Simulation summary

AgCaSeCl [R3̄m, No. 166] (biaxially strained by +1.5% in the (0001) plane) was studied in rVV10, where its calculated Eg (direct) equals 1.389 eV.
Within r2SCAN meta-GGA, beta-MnNi (+1.5% axial strain in the [001] direction) is found to have a volume per atom of 12.5 A^3/atom. When unstrained MnNi (Pm-3m) is measured, the volume is 13.23 Å³/atom (diffraction).
ordered Mg₀.₅Zn₀.₅S [I4̄2d, No. 122] (+2% axial strain in the [110] direction) was studied in r2SCAN meta-GGA (remark: without LO-TO splitting), where its highest optical phonon frequency at Γ equals 349 cm^-1.
Within r2SCAN+rVV10, Ga₃ScSe₂Te₄ [R3m, No. 160] (lattice fixed to that of ScSb₃Se₂Te₄) is found to have an average distance from each atom to its closest neighbor of 2.795 Å and an average nearest-neighbor distance at the 6-coordinate Ga site of 2.860 Å.
TaPd2 [Cmcm] was studied in MACE-MPA-0 (machine-learned potential) (remark: doubtful), where its volume per atom equals 16.1 A^3/atom. Measurements on TaPd2 (Immm) find a volume of 15.36 Å³/atom (diffraction).
Within rVV10, GaAgTe₂ [P3m1, No. 156] (remark: without LO-TO splitting) is found to have a highest optical phonon frequency at Γ of 211 cm^-1.
Cr₂ZrSiC₄ [P3m1, No. 156] was studied in DFT (PBEsol), where its elastic stiffness coefficient c11 equals 308.0 GPa, its elastic stiffness coefficient c12 equals 174.3 GPa, its elastic stiffness coefficient c13 equals 130.7 GPa, its elastic stiffness coefficient c33 equals 284.3 GPa and its elastic stiffness coefficient c44 equals -0.32 GPa.
Within r2SCAN meta-GGA, Co2NiPt2Cu [I4/mmm] is found to have a calculated energy band gap of 0.00 eV.
Cd₃PbSe₃Te [Pmm2, No. 25] (+3% biaxial (010) strain at constant perpendicular cell length) was studied in r2SCAN meta-GGA (remark: without LO-TO splitting), where its highest optical phonon frequency at Γ equals 161 cm^-1.
Within WC, CoV [Pm3̄m, No. 221] is found to have an average DOS within approximately ±0.2 eV of the Fermi level of 1.043 states/eV per atom, an average vF of 2.585 10⁵ m/s, an electron spin polarization in an energy window around EF of 71.46 % and a largest local magnetic moment (spin contribution) of 1.232 μB.
ScLaO₃ [P6̄m2, No. 187] was studied in SOGGA, where its average electron effective mass equals 0.51 mₑ.
Within HSEsol, MgCd3S4 [P3m1] (+1.5% uniaxial strain along [0001]) is found to have a calculated energy band gap of 2.41 eV.
Within r2SCAN+D3(BJ)-ATM, CuMgKS₂ [P2/c, No. 13] (remark: doubtful) is found to have a hole conductivity effective mass (directional harmonic mean) of 1.083 mₑ.
Within HSE06 hybrid DFT, CoLaH₆ [R3̄m, No. 166] (biaxially strained by -0.5% in the (0001) plane) is found to have a calculated Eg (direct) of 3.433 eV.
Within PET-OMat-S (machine-learned potential), Al₃GaN₃P [Amm2, No. 38] (under 3 GPa pressure) is found to have a volume per atom of 12.7 A^3/atom.
Within BEEF-vdW, IrRuSc₂ [P4/mmm, No. 123] is found to have a volume per atom of 16.7 A^3/atom.